DFT results

PET-OMat-S (machine-learned potential) gives NbTi3Si2Ge2 in Pmmm (under an applied pressure of 2.5 GPa) an average volume per atom of 15 Å³/atom. As measured, unstrained Nb3Te4 (P63/m) has a volume of 25.69 Å³/atom (diffraction). SevenNet-l3i5 (machine-learned potential) predicts that Nb3Te4 in P63/m (+1.5% biaxial strain parallel to (0001)) has an average volume per atom of 27 Å³/atom. r²SCAN+rVV10 gives ZrWSi2 in Pmmm an average volume per atom of 16 Å³/atom. GFN1-xTB (tight binding) predicts that Ti4CN in I-4m2 (+0.5% biaxial strain parallel to (001)) has an average volume per atom of 13 Å³/atom. PET-MAD-S 1.6 (machine-learned potential) predicts that K2HgAs in P63/mmc (+1% biaxial strain parallel to (10-10)) has an average volume per atom of 32 Å³/atom. MACE-MPA-0 (machine-learned potential) gives ordered MgS0.5Se0.5 in P3m1 an average volume per atom of 25 Å³/atom. DFT (PBEsol) gives ordered GaAs0.8Sb0.2 in Cm (uniaxial strain ε = +1.5% along [010]) an average volume per atom of 24 Å³/atom. DFT-LDA gives ε-indium(II) selenide an average volume per atom of 28 Å³/atom. DFT (PBE) gives GeSiCSn in Cm (+1.5% biaxial strain parallel to (100)) an average volume per atom of 20 Å³/atom. DFT-LDA gives defect chalcopyrite zinc selenogallate in I-4 an average volume per atom of 23 Å³/atom. PET-OMat-S (machine-learned potential) gives Li2TaNbSe6 in P4/m (under an applied pressure of 6 GPa) an average volume per atom of 22 Å³/atom. Experiment gives CaSi (Cmcm) a volume of 24.22 Å³/atom (diffraction). DFT (PBE) gives CrB-type calcium monosilicide an average volume per atom of 24 Å³/atom. PET-OMat-S+D3(BJ) (machine-learned potential) predicts that Ag2TaNbO6 in R3 (-2% biaxial strain parallel to (0001)) has an average volume per atom of 12 Å³/atom. SevenNet-l3i5 (machine-learned potential) gives Ti4NbN5 in C2/m (+2% biaxial strain in the (010) plane) an average volume per atom of 10 Å³/atom. rVV10 gives ordered GeTe0.5Se0.5 in Pmc21 (-1.2% biaxial strain parallel to (001)) an average volume per atom of 27 Å³/atom. When HgSO4 (Pmn21) is measured, the volume is 12.65 Å³/atom (diffraction). r²SCAN+rVV10 predicts that HgSO4 (mercury(II) sulfate) in F-43m has an average volume per atom of 25 Å³/atom. PW91 gives AgCuPt in P3m1 an average volume per atom of 15 Å³/atom. PET-OMAD-S (machine-learned potential) predicts that Nb2CN in P4/mmm (-0.5% biaxial strain in the (001) plane) has an average volume per atom of 11 Å³/atom. Measurements on unstrained TmVO4 (I41/amd) find a volume of 12.66 Å³/atom (diffraction). PET-OMat-S (machine-learned potential) gives TmVO4 (thulium orthovanadate) in I41/amd (uniaxial strain ε = +2% along [110]) an average volume per atom of 13 Å³/atom. When SrSnO3 (Pnma) is measured, the volume is 13.07 Å³/atom (diffraction). DFT (PBE) gives tetragonal strontium tin oxide an average volume per atom of 14 Å³/atom. DFT (PBEsol) gives Mn5FeSn2 in Amm2 (under an applied pressure of 15 GPa) an average volume per atom of 12 Å³/atom. DFT (PBE) predicts that YInAlN3 in Imm2 has an average volume per atom of 12 Å³/atom. DFT (PBEsol) gives Ti3VSi4 in Pm (under an applied pressure of 10 GPa) an average volume per atom of 13 Å³/atom. rVV10 gives Al2NBr in P-6m2 an average volume per atom of 21 Å³/atom. In experiments on MnTe (P63/mmc), the volume is 25.08 Å³/atom (diffraction). PET-OMat-S (machine-learned potential) gives MnTe (manganese monotelluride) in Cmcm (remark: doubtful: it relaxed to a cell whose proportions differ from the given one's by over 8%) an average volume per atom of 23 Å³/atom. As measured, CuAlO2 (P63/mmc) has a volume of 9.99 Å³/atom (diffraction). WC predicts that 2H delafossite copper aluminum dioxide has an average volume per atom of 10 Å³/atom. DFT (PBEsol) predicts that CsLuS2 in P63/mmc (+1.5% biaxial strain parallel to (0001)) has an average volume per atom of 27 Å³/atom. DFT (PBE) predicts that Cu2ScN2I in I-4m2 has an average volume per atom of 15 Å³/atom. rigid-ion Morse (force field) gives CaZnFe4O8 in R3m (uniaxial strain ε = -4.5% along [1-100]) an average volume per atom of 11 Å³/atom. When unstrained LaTaO4 (Cmc21) is measured, the volume is 13.70 Å³/atom (diffraction). r2SCAN meta-GGA gives LaTaO4 in P2/c (-1% uniaxial strain along [001]) an average volume per atom of 14 Å³/atom. DFT-LDA predicts that AgMg2GaSe4 in Pmn21 (+2.4% biaxial strain parallel to (010)) has an average volume per atom of 26 Å³/atom. In the lab, WO3 (P6/mmm) shows a volume of 14.99 Å³/atom (diffraction). PET-OMAD-S (machine-learned potential) predicts that hexagonal tungstia in P6/mmm has an average volume per atom of 15 Å³/atom.